Bi2Sb2Se3Te3 in P2/m by LDA (remark: doubtful: the gap is so narrow that the bands may be crossed or inverted) → calculated minimum direct band gap 0.036 eV
Mo2ZnMgN4 in P-3m1, -1.2% uniaxial deformation along [0001] by mTASK → calculated minimum direct band gap 2.273 eV
BaSr3SeTe3 in Amm2, +2% biaxial strain in the (010) plane, other dimensions held by TPSSh → calculated minimum direct band gap 2.420 eV
SiO2 (silica) in I41/amd by DD-RSH-CAM → calculated minimum direct band gap 11.83 eV [experiment: SiO2 (P42/mnm): optical gap 8.75 eV (single crystal, 290 K, optical absorption threshold)]
SnGe2O6 in P-31m by HSE06 → calculated minimum direct band gap 3.441 eV
Al6In2Sb5As3 in P3m1, -0.5% (0001) biaxial strain by HSE06 → calculated minimum direct band gap 0.384 eV, median photon energy hν for optical transitions 4.331 eV
Zr2PtS3Se3 in R3 by B3LYP → calculated minimum direct band gap 2.301 eV, median photon energy hν for optical transitions 4.516 eV
Al2PoTe2 in Imm2 by HSE06 → calculated minimum direct band gap 1.352 eV, shear modulus (VRH average) 15.10 GPa, VRH-averaged elastic modulus E 37.29 GPa, Poisson's ratio (Hill) 0.235, vL (polycrystal) 2.906 km s⁻¹, polycrystalline transverse sound velocity 1.711 km s⁻¹
SnSe in P21/m, -2% uniaxial strain along [100] by HISS+SOC → calculated minimum direct band gap 0.994 eV, hole effective mass (harmonic mean over directions) 0.132 m0 [experiment: unstrained SnSe (Pnma): smallest direct gap 1.3 eV (bulk); unstrained SnSe (orthorhombic, distorted NaCl, Pnma): hole mass 0.15 m_e]
FeCdRbCsH6 in P3m1 by PBEsol → calculated minimum direct band gap 1.545 eV
YIn3C3 in P63/mmc by HSE06 → calculated minimum direct band gap 1.095 eV, hole effective mass (harmonic mean over directions) 0.227 m0
Mo2CdMgO8 in P2 by HSE06@PBE → calculated minimum direct band gap 4.188 eV
Cd3PbSSe3 in P3m1 by M05 → calculated minimum direct band gap 3.048 eV
SO2 (sulfur dioxide) in Fm-3m by r2SCANh → calculated minimum direct band gap 1.523 eV
2H-strontium nickelate, +3% strain along the [1-100] axis, no transverse cell relaxation by r²SCAN → calculated minimum direct band gap 1.867 eV
Mg3AsCl3 in Pm by LDA → calculated minimum direct band gap 1.284 eV
AgH2OCl in Pmma, +2% (001) biaxial strain by HSE06 → calculated minimum direct band gap 2.960 eV, median photon energy hν for optical transitions 10.33 eV
B-vanadium pentoxide by evGW0@r2SCAN → calculated minimum direct band gap 2.905 eV [experiment: V2O5 (Pmmn): smallest direct gap 2.3 eV (powder, diffuse reflectance)]
C5F3BrOS in P21/c by mTASK → calculated minimum direct band gap 4.074 eV
Pb2HFBr2 in P-4m2 by MS2 → calculated minimum direct band gap 2.897 eV
AuAg2K3As2 in C2/m by HSE06 → calculated minimum direct band gap 1.533 eV
Bi3Ca8AsO2 in Amm2 by HSE06 → calculated minimum direct band gap 1.924 eV
Ge6SSe3Te2 in P3m1 by Hartree-Fock → calculated minimum direct band gap 4.474 eV
NiCs2BrCl5 in I4mm, +2.4% (001) biaxial strain by HSE06 → calculated minimum direct band gap 1.831 eV, energy difference ΔE with respect to the unstrained lattice 1.604 meV/atom, average of the two in-plane principal stresses (tension taken as positive) 0.373 GPa
Pt2Zr2Se7Te in P3m1, strained +1.2% in shear between [1-100] and [11-20] by GFN1-xTB (tight binding) (remark: doubtful: the gap is so narrow that the bands may be crossed or inverted) → calculated minimum direct band gap 0.093 eV
In6AlPSb6 in Imm2, on the lattice of Ga6AlPSb6 by HISS → calculated minimum direct band gap 0.725 eV
MnNaPO5 in P-1, strained +4.5% in shear between [001] and [010] by HSE06 → calculated minimum direct band gap 2.374 eV, maximum atom-resolved spin moment 2.754 μ_B
hexagonal cadmium sulfide by HSE06 → calculated minimum direct band gap 2.195 eV [experiment: band gap 2.41 eV]
Al4GaPAs4 in R3m by DD-RSH-CAM → calculated minimum direct band gap 2.452 eV
Al2GaP2As in Imm2 by HSE06@PBE → calculated minimum direct band gap 2.349 eV
Al2NP in Pmma by HSE06+D3(BJ) (remark: doubtful: the cells may differ in a second way, such as a distortion that only some of them made, so their differences needn't come from the stated change) → calculated minimum direct band gap 1.130 eV
alpha-tin monoxide, strained +3.6% in shear between [001] and [110] by rVV10 → calculated minimum direct band gap 2.022 eV [experiment: unstrained SnO (P4/nmm): smallest direct gap 2.5 eV]